MnCoP4 in P2/m was studied in SevenNet-l3i5 (machine-learned potential), where its formation energy per atom equals -0.5 eV atom⁻¹.

ZrIrLiAl in F-43m was studied in HSE, where its formation energy per atom equals -0.8 eV atom⁻¹.

Within GGA-PBEsol, Cd<sub>3</sub>ZnTe<sub>3</sub>S in Pmm2 is found to have a formation energy per atom of -0.4 eV atom⁻¹.

Within r²SCAN, Ga<sub>2</sub>AlAs<sub>2</sub>Sb<sub>5</sub> in R3m is found to have a formation energy per atom of 0.0 eV atom⁻¹.

Within GGA-PBEsol, BaSr<sub>5</sub>SO<sub>3</sub>Te<sub>2</sub> in Cm is found to have a formation energy per atom of -2.2 eV atom⁻¹.

Within OFR2, TaAlRu<sub>3</sub> in Cmcm is found to have a formation energy per atom of -0.4 eV atom⁻¹.

Within DFT-LDA, Mg<sub>4</sub>Al in Immm is found to have a formation energy per atom of 0.0 eV atom⁻¹.

Within MACE-MPA-0 (machine-learned potential), Pb<sub>3</sub>Mg<sub>3</sub>Se<sub>5</sub>Te in P3m1 is found to have a formation energy per atom of -0.8 eV atom⁻¹.

Within HSE, TaIr in P4/mmm (remark: doubtful: it includes the strain energy of another functional's geometry) is found to have a formation energy per atom of -0.7 eV atom⁻¹.

PdZr<sub>2</sub> in I4/mcm was studied in GGA-PBEsol, where its formation energy per atom equals -0.5 eV atom⁻¹.

Sn2Ge9Pb in P3m1 was studied in N12, where its formation energy per atom equals 0.1 eV atom⁻¹.

Within DFT-LDA, Pd<sub>2</sub>Ga<sub>2</sub>Ge in P-3m1 is found to have a formation energy per atom of -0.4 eV atom⁻¹.

Mg<sub>2</sub>LiInSe<sub>4</sub> in Cm was studied in r²SCAN, where its formation energy per atom equals -1.2 eV atom⁻¹.

Within DFT-LDA, Ni<sub>2</sub>CuAl in P4/mmm is found to have a formation energy per atom of -0.4 eV atom⁻¹. In the lab, Ni2CuAl (alloy, Pm-3m) shows a formation enthalpy of -155.6 kJ/mol (high-temperature direct reaction calorimetry).

Within r²SCAN, Ca<sub>3</sub>V<sub>2</sub>O<sub>8</sub> in C2/m is found to have a formation energy per atom of -3.1 eV atom⁻¹. When Ca3V2O8 (R3c) is measured, the formation enthalpy is -3780 kJ/mol (298 K, thermochemical tables).

AgTaPt2 in Pmm2 was studied in HSE (remark: doubtful: it includes the strain energy of another functional's geometry), where its formation energy per atom equals -0.4 eV atom⁻¹.

Within MACE-MPA-0 (machine-learned potential), MoNi3 in P63/mmc is found to have a formation energy per atom of -0.1 eV atom⁻¹.

Within r2SCAN+rVV10, Cu<sub>2</sub>Pb<sub>3</sub>Se<sub>2</sub>Te<sub>3</sub> in R3m is found to have a formation energy per atom of -0.3 eV atom⁻¹.

LiIn<sub>2</sub>BiS<sub>2</sub> in I-4m2 was studied in r²SCAN, where its formation energy per atom equals -0.7 eV atom⁻¹.

cubic antiperovskite Mg<sub>3</sub>NAs was studied in HSE (remark: doubtful: it includes the strain energy of another functional's geometry), where its formation energy per atom equals -0.8 eV atom⁻¹.

Within HSE, Bi<sub>2</sub>TaNbO<sub>8</sub> in P2 is found to have a formation energy per atom of -2.2 eV atom⁻¹.

CdCu<sub>2</sub>O<sub>3</sub> in Pmmn was studied in HSE, where its formation energy per atom equals -0.6 eV atom⁻¹.

Cs2SbO3F in I4mm was studied in GGA-PBEsol, where its formation energy per atom equals -1.8 eV atom⁻¹.

V<sub>2</sub>Ru<sub>3</sub>In in P4/mmm was studied in OFR2, where its formation energy per atom equals -0.3 eV atom⁻¹.

YCoZnAl<sub>2</sub> in I4mm was studied in r²SCAN, where its formation energy per atom equals -0.4 eV atom⁻¹.

Ti10AlGa in C2/m was studied in HSE, where its formation energy per atom equals -0.2 eV atom⁻¹.

Within r²SCAN, Hf<sub>2</sub>N in R-3m is found to have a formation energy per atom of -1.3 eV atom⁻¹.

Hf4TaW3Si4 in I-42m was studied in r²SCAN, where its formation energy per atom equals -0.6 eV atom⁻¹.

Within optB88-vdW, Ba<sub>4</sub>MgZn<sub>3</sub>Ge<sub>4</sub> in I-42m is found to have a formation energy per atom of -0.6 eV atom⁻¹.

Y<sub>2</sub>Ta<sub>2</sub>GeSi in P4mm was studied in SOGGA11, where its formation energy per atom equals -0.7 eV atom⁻¹.

TiZn<sub>2</sub>Ge in P4/mmm was studied in r²SCAN, where its formation energy per atom equals -0.3 eV atom⁻¹.

ZrTiV10 in C2/m was studied in DFT-LDA (remark: doubtful: it includes the strain energy of another functional's geometry), where its formation energy per atom equals 0.1 eV atom⁻¹.